{"compound": "GeSiO4", "space_group": "C2221", "method": "RPBE", "volume per atom [Å³ per atom]": 15.0}
{"compound": "hexagonal NiAuIn intermetallic", "space_group": "#194", "method": "PBE", "volume per atom [Å³ per atom]": 17.2}
{"compound": "tetragonal manganese gold gallium carbide Mn₆AuGaC₂", "space_group": "#123", "method": "PBE", "volume per atom [Å³ per atom]": 11.9}
{"compound": "SiGe", "space_group": "Imm2", "system": "-2.25% biaxial strain in the (100) plane", "method": "PET-OMAD-S (machine-learned potential)", "softest optical mode frequency at q = 0 (negative if unstable) [cm-1]": 91.56}
{"compound": "trigonal indium gallium aluminum nitride In₃Ga₂AlN₆", "space_group": "#156", "method": "PET-OMAD-S (machine-learned potential)", "B_0 [GPa]": 152}
{"compound": "tetragonal BaPPd₂Sb", "space_group": "#99", "system": "-1% biaxial strain in the (001) plane", "method": "PBE", "volume per atom [Å³ per atom]": 23.7}
{"compound": "demicheleite-(Cl) (bismuth sulfide chloride)", "space_group": "#62", "system": "+0.5% biaxial strain in the (001) plane", "method": "PBE0@PBE", "computed bandgap energy [eV]": 3.15, "expt.": "unstrained BiSCl (Pnma): band gap 1.89 eV (experimental value quoted from Springer Materials)"}
{"compound": "orthorhombic As₂In₃Sb", "space_group": "#44", "method": "PBEsol", "cell parameter a [Å]": 4.412, "b [Å]": 13.23, "lattice parameter c [Å]": 6.223, "ρ [g/cm³]": 5.635, "average nearest-neighbor distance [Å]": 2.665}
{"compound": "hexagonal La₅NiPb₃ intermetallic", "space_group": "#193", "method": "PBE", "formation energy from the elements [eV atom⁻¹]": -0.55}
{"compound": "tetragonal AsB₂InSb₂", "space_group": "#119", "method": "PET-MAD-S 1.6 (machine-learned potential)", "formation energy from the elements [eV atom⁻¹]": 0.23}
{"compound": "perovskite KTO", "system": "-1% biaxial strain in the (001) plane", "method": "PET-OMat-S (machine-learned potential)", "softest optical mode frequency at q = 0 (negative if unstable) [cm-1]": -99.65}
{"compound": "tetragonal strontium titanium tin oxide Sr₂TiSnO₆", "space_group": "#123", "method": "PBEsol", "computed bandgap energy [eV]": 1.90}
{"compound": "hexagonal B₂SiTi₃", "space_group": "#194", "system": "-0.8% biaxial strain in the (0001) plane", "method": "CHGNet 0.3.0 (machine-learned potential)", "energy difference ΔE with respect to the unstrained lattice [meV per atom]": 0.931, "avg. in-plane stress (+ = tension) [GPa]": -1.673}
{"compound": "NbVCN", "space_group": "Pmm2", "method": "PET-OMat-S (machine-learned potential)", "remark": "without LO-TO splitting", "top zone-centre optical mode [cm-1]": 624}
{"compound": "tetragonal zirconium chromium antimonide Zr₁₀CrSb₅", "space_group": "#97", "system": "+1% uniaxial strain along [110]", "method": "PBEsol", "cell parameter a [Å]": 11.11, "lattice parameter c [Å]": 5.473, "ρ [g/cm³]": 7.731, "average nearest-neighbor distance [Å]": 2.828, "shortest Sb–neighbor distance in the first coordination shell [Å]": 2.736, "longest Sb bond length in the first coordination shell [Å]": 3.264}
{"compound": "tetragonal Mg₂CuTi intermetallic", "space_group": "#123", "system": "at 16 GPa", "method": "PBEsol", "average DOS within approximately ±0.2 eV of the Fermi level [states/eV per atom]": 0.899, "average v_F [10⁵ m/s]": 3.298}
{"compound": "orthorhombic TaW₄ intermetallic", "space_group": "#69", "method": "EAM (force field)", "modulus of rigidity (Hill average) [GPa]": 133.7, "Young's modulus (Voigt–Reuss–Hill average) [GPa]": 346.5, "Poisson's ratio (Hill)": 0.296, "polycrystalline longitudinal sound velocity [km/s]": 4.955, "v_t (polycrystal) [km/s]": 2.668, "elastic Debye temperature θ_D [K]": 350.5, "expt.": "Ta0.20W0.80 (alloy, A2 (bcc), Im-3m): Debye temperature 354 K (calorimetric, low-temperature limit); Ta0.2W0.8 (alloy, Im-3m): Young's modulus 321 GPa (polycrystal, powder metallurgy, read from smoothed curve)"}
{"compound": "monoclinic HfO2", "space_group": "P21/c", "system": "+1.5% biaxial strain in the (001) plane", "method": "PBEsol", "longest Hf bond length in the first coordination shell [Å]": 2.244, "out-of-plane strain normal to (001) [%]": -1.303}
{"compound": "trigonal Pt₃SSe₇Sn", "space_group": "#156", "method": "r2SCAN+rVV10", "average DOS within approximately ±0.4 eV of the Fermi level [states/eV per atom]": 0.164}
{"compound": "HP3-silicon disulfide", "system": "-4.5% uniaxial strain along [100]", "method": "PBE", "softest optical mode frequency at q = 0 (negative if unstable) [cm-1]": 117.8}
{"compound": "orthorhombic NiSi (nickel monosilicide)", "space_group": "#59", "system": "+1.2% uniaxial strain along [010]", "method": "PBEsol", "average DOS within approximately ±0.2 eV of the Fermi level [states/eV per atom]": 0.275, "average v_F [10⁵ m/s]": 5.775, "energy difference ΔE with respect to the unstrained lattice [meV per atom]": 0.400, "tension-positive uniaxial stress [GPa]": 0.957}
{"compound": "tetragonal strontium iron oxide Sr₂Fe₂O₅", "space_group": "#123", "method": "rVV10", "total magnetic moment per atom [Bohr magnetons per atom]": 0.78}
{"compound": "tetragonal HfAu₂ intermetallic", "space_group": "#139", "method": "PBE", "average DOS within approximately ±0.2 eV of the Fermi level [states/eV per atom]": 0.514, "average v_F [10⁵ m/s]": 3.068}
{"compound": "monoclinic ordered Ge₀.₂₅Si₀.₇₅O₂", "space_group": "#12", "system": "+2% biaxial strain in the (100) plane", "method": "PBEsol", "electron effective mass m* [m_e]": 0.41}
{"compound": "PbBi2SnO6", "space_group": "P4/mmm", "method": "PBEsol", "average DOS within approximately ±0.2 eV of the Fermi level [states/eV per atom]": 0.167}
{"compound": "monoclinic titanium platinum selenide TiPtSe₄", "space_group": "#10", "method": "PBE+D3(BJ)", "volume per atom [Å³ per atom]": 20.7}
{"compound": "Li2TaVO6", "space_group": "R-3", "method": "PBEsol", "formation energy from the elements [eV atom⁻¹]": -2.52}
{"compound": "orthorhombic potassium tin phosphide KSn₃P₃", "space_group": "#62", "method": "PBE", "electron effective mass m* [m_e]": 0.33}
{"compound": "In3Ga5Se6S2", "space_group": "P3m1", "method": "PET-OMAD-S+D3(BJ) (machine-learned potential)", "remark": "without LO-TO splitting", "top zone-centre optical mode [cm-1]": 316}
{"compound": "monoclinic Fe₄PtNi₅ intermetallic", "space_group": "#10", "system": "-3% biaxial strain in the (100) plane", "method": "PBEsol", "longest Ni bond length in the first coordination shell [Å]": 2.627, "out-of-plane strain normal to (100) [%]": 2.208}
{"compound": "dhcp Al", "space_group": "P63/mmc", "system": "at 3 GPa", "method": "PBEsol", "average DOS within approximately ±0.2 eV of the Fermi level [states/eV per atom]": 0.394, "average v_F [10⁵ m/s]": 12.98}
{"compound": "D8m pentamolybdenum trisilicide", "system": "+4.5% biaxial strain in the (110) plane", "method": "PET-OMat-S (machine-learned potential)", "energy difference ΔE with respect to the unstrained lattice [meV per atom]": 70.63, "avg. in-plane stress (+ = tension) [GPa]": 15.95}